Calculated properties

At the hybrid DFT (HSE06) level, SrPb₂SnTe₃S in Pm (uniaxial [100] strain of -1%) shows a volume of 33.4 A^3/atom. At the r²SCAN+SOC level, perovskite LaNiO₃ in R-3c (uniaxial [1-100] strain of +2.4%) shows a volume of 11.2 A^3/atom. As measured, unstrained LaNiO3 (R-3c) has a volume of 11.25 Å³/atom (diffraction). At the hybrid DFT (HSE06) level, GeTiO₃ in P4mm shows a volume of 12.8 A^3/atom. According to PET-OMat-S (machine-learned potential), ZrTiVN₃ in P3m1 (under biaxial strain of +0.8% in the (0001) plane) has a volume of 10.3 A^3/atom. At the r²SCAN+D3(BJ) level, TiNb₃S₈ in P-3m1 shows a volume of 19.2 A^3/atom. According to HISS, ZrAlNi₆ in P4/mmm has a volume of 11.7 A^3/atom. At the DFT (PBEsol) level, RaSr2Hg6As6 in P-31m shows a volume of 26.5 A^3/atom. At the DFT (PBEsol) level, MoPdSe₄ in P2₁/c shows a volume of 19.0 A^3/atom.